Calculated properties

| Formula | Symmetry | System | Method | Remark | Result | measured |
|---|---|---|---|---|---|---|
| GaS | #186 | - | LDA | - | V/N 20.6 A^3/atom | GaS (P63/mmc): volume 21.57 Å³/atom (diffraction) |
| ordered Mg<sub>0.4</sub>Cd<sub>0.4</sub>Hg<sub>0.2</sub>Se | #5 | - | vdW-DF-cx | - | m<sub>e</sub>* 0.11 m_e | - |
| sphalerite (SZn) | - | (110) facet, d<sub>slab</sub> = 3.9 Å | HSE06@PBE | - | calculated smallest valence-to-conduction band gap at the same k-point 3.939 eV | bulk SZn (zincblende, F-43m): band gap 3.54 eV (300 K, direct) |
| KLi<sub>2</sub>PS<sub>4</sub> | #121 | neutral S<sub>P</sub> defect, 32-atom supercell, referenced to the pure elements | LDA | doubtful | E<sub>form</sub> 3.06 eV | - |
| Cu<sub>6</sub>Ni | #12 | (100) facet, d<sub>slab</sub> = 8.4 Å | LDA | doubtful: it includes the strain energy of another functional's geometry | surface formation energy 2.03 J/m2 | - |
| La2OSe2 | P21/c | - | PBEsol | - | average bond length from Se to its 4 closest atoms 3.027 Å | - |
| MoTe<sub>2</sub> | #205 | (001) facet, d<sub>slab</sub> = 10.1 Å | PBE | doubtful: the cells may differ in a second way, such as a distortion that only some of them made, so their differences needn't come from the stated change | average nearest-neighbor distance ⟨d<sub>NN</sub>⟩ 2.711 Å; film thickness (nucleus to nucleus) 7.817 Å; shortest interatomic distance 2.651 Å | - |
| CaLiMg<sub>2</sub> | #123 | (110) facet, d<sub>slab</sub> = 10.2 Å | PET-MAD-S 1.6 (machine-learned potential) | - | surface formation energy 0.57 J/m2 | - |
| ordered Sn<sub>0.5</sub>Si<sub>0.5</sub>O<sub>2</sub> | #113 | (100) facet, d<sub>slab</sub> = 9.1 Å | r²SCAN | - | ionization energy 7.78 eV | - |
| Rh | Fm-3m | (111) surface, 4.4 Å film | PBEsol | - | WF 5.31 eV | work function 5.6 eV ((111) face) |
| Ru3Ag | P4/mmm | - | PBEsol | - | V/N 14.2 A^3/atom | - |
| B2 RuSi | - | (110) facet, d<sub>slab</sub> = 10.4 Å | PBEsol | - | density of states N(E) averaged over approximately E<sub>F</sub> ± 0.2 eV 0.362 states/eV per atom | - |